Computed values

DFT (PBEsol) predicts that InPd2Sr2 (C2/c) (+4.5% biaxial strain in the (100) plane, other dimensions held) has an electronic density of states near the Fermi level (within about 0.2 eV) of 0.483 states/eV per atom, a strain energy of 35.19 meV per atom and an average of the two in-plane principal stresses (tension taken as positive) of 4.541 GPa.
DFT (PBEsol) predicts that CoGaRe2 (Fm-3m) (on the lattice of Fe2CoGa) has an electronic density of states near the Fermi level (within about 0.2 eV) of 1.250 states/eV per atom, a ⟨vF⟩ of 2.612 10⁵ m/s, a spin polarization near the Fermi level of -37.55 % and a maximum spin magnetic moment on a single atom of 0.672 μB.
GW (G0W0 from PBE) gives CoSiV (F-43m) a computed band gap of 0.87 eV.
TPSS predicts that an atomically thin sheet of ordered W0.5Mo0.5S2 (+0.75% biaxial strain in its plane) has an E_vac − E_CBM of 4.13 eV.
PBE+D3(BJ) predicts that MoS2Se2V (P3m1) (+1.2% biaxial strain in the (0001) plane) has a lattice parameter a of 3.252 Å, a cell parameter along the c axis of 12.08 Å, a density of 5.538 g/cc, an average distance from each atom to its closest neighbor of 2.423 Å, a minimum first-shell coordination distance d_min of Mo of 2.410 Å and a longest Mo–neighbour distance in the first coordination sphere of 2.532 Å.
DFT (PBEsol) predicts that A15 Mo3Os has an electronic density of states near the Fermi level (within about 0.2 eV) of 1.012 states/eV per atom.
SevenNet-0 (machine-learned potential) gives wurtzite MgO (P63mc) a bulk modulus B of 109 GPa. In experiments on MgO (phase not stated), the bulk modulus is 163.9 GPa (single crystal, 173 K, from single-crystal elastic constants).
DFT (PBE) gives tantalum nitride (P6_3mc) (at 8 GPa) a lattice parameter a of 3.108 Å, a cell parameter along the c axis of 6.085 Å, a density of 12.72 g/cc, an average distance from each atom to its closest neighbor of 1.962 Å and an average nearest-neighbor distance at the 4-coordinate Ta site of 2.061 Å. When TaN (phase not stated) at ambient pressure is measured, the density is 13.8 g/cm³ (given as specific gravity).
DFT (PBEsol) gives LaFeNi4 (P-6m2) (-1.2% biaxial strain in the (11-20) plane) an electronic density of states near the Fermi level (within about 0.2 eV) of 1.018 states/eV per atom, a spin polarization near the Fermi level of -54.59 %, a maximum spin magnetic moment on a single atom of 2.518 μB, a strain energy of 3.324 meV per atom and an average of the two in-plane principal stresses (tension taken as positive) of -3.140 GPa. Measurements on unstrained LaFeNi4 (alloy, P6/mmm) find an ordered moment of 2.11 μB (for Fe, 20 K, neutron powder diffraction).
DFT (PBE) gives Fe2As (P4/nmm) a net magnetic moment μ of 0.00 μB per atom.
DFT-LDA predicts that CoCu (R-3m) has an electronic density of states near the Fermi level (within about 0.4 eV) of 0.973 states/eV per atom, a spin polarization near the Fermi level of -66.28 % and a maximum spin magnetic moment on a single atom of 1.615 μB.
DFT (PBEsol) predicts that a sheet of Hf2ZrTi2S10 (+1% uniaxial strain in its plane, at right angles to a shortest lattice vector) has an E_vac − E_CBM of 5.55 eV.
PBE+U gives As7Cr3Gd2Mn9 (P-6) a ΔEf of -0.32 eV per atom.
DFT (PBE) gives Mn3OsSc11 (Fm-3m) an average volume per atom of 20.5 Å³/atom.
PET-OMat-S (machine-learned potential) predicts that HfVCSi (R3m) has an average volume per atom of 13.6 Å³/atom.
rigid-ion Morse (force field) predicts that ilmenite nickel titanate (R-3) (-1.2% uniaxial strain along [1-100]) has an average volume per atom of 10.3 Å³/atom. In experiments on unstrained NiTiO3 (R-3), the volume is 10.11 Å³/atom (diffraction).
PW91 gives NaLiBi2O6 (R3) (remark: doubtful) a hole effective mass mh* harmonically averaged over directions of 4.787 mₑ.
CHGNet 0.3.0 (machine-learned potential) gives NbO6SnSrTi (F-43m) (at 7.5 GPa) an average volume per atom of 12.5 Å³/atom.
PET-OMat-S (machine-learned potential) predicts that ordered Sn0.625Ge0.375 (Cm) has an average volume per atom of 31.7 Å³/atom.
DFT (PBE) predicts that ordered Al0.5In1.5O3 (R3) (+1.6% biaxial strain in the (0001) plane) has a computed band gap of 1.45 eV.
DFT (PBE) predicts that WSiO4 (P-421m) has an average volume per atom of 9.6 Å³/atom.
r2SCAN meta-GGA gives TiTaC2 (P4/mmm) (+2% uniaxial strain along [100], other dimensions held) (remark: without LO-TO splitting) an ω_max(Γ) of 619 cm⁻¹.
PBE+U gives Ba3CoO9Ru2 (P-3m1) a net magnetic moment μ of 0.27 μB per atom.
r2SCAN meta-GGA gives RuCo2NiSi8 (C2/m) (-2% biaxial strain in the (100) plane) an average volume per atom of 12.9 Å³/atom.
MACE-MPA-0 (machine-learned potential) gives LiNiSi2 (Cmcm) (remark: doubtful: it relaxed to a cell whose proportions differ from the given one's by over 8%) an average volume per atom of 14.6 Å³/atom.
PET-OMAD-S (machine-learned potential) predicts that Cd4MgSe2Te3 (I-4m2) (+1.5% uniaxial strain along [110]) has an average volume per atom of 31.3 Å³/atom.
PET-OMat-S (machine-learned potential) predicts that Co10Fe3Pt (P3m1) (-1% biaxial strain in the (0001) plane) has an average volume per atom of 11.2 Å³/atom.
DFT (PBEsol) predicts that rhodium (P6_3/mmc) (remark: without LO-TO splitting) has an ω_max(Γ) of 253 cm⁻¹.
DFT (PBE) predicts that WMoN2 (P-3m1) (+1% biaxial strain in the (0001) plane) has an average volume per atom of 10.3 Å³/atom.
DFT (PBE) predicts that Cu2GaAlO4 (P-3m1) has a ΔEf of -1.65 eV per atom.
BLYP predicts that N5VW4 (I4/m) (at 4.5 GPa) (remark: doubtful) has an electronic density of states near the Fermi level (within about 0.2 eV) of 0.523 states/eV per atom and a maximum spin magnetic moment on a single atom of 1.843 μB.
MACE-MPA-0 (machine-learned potential) predicts that magnesium antimonate (Cmmm) has a bulk modulus B of 148 GPa.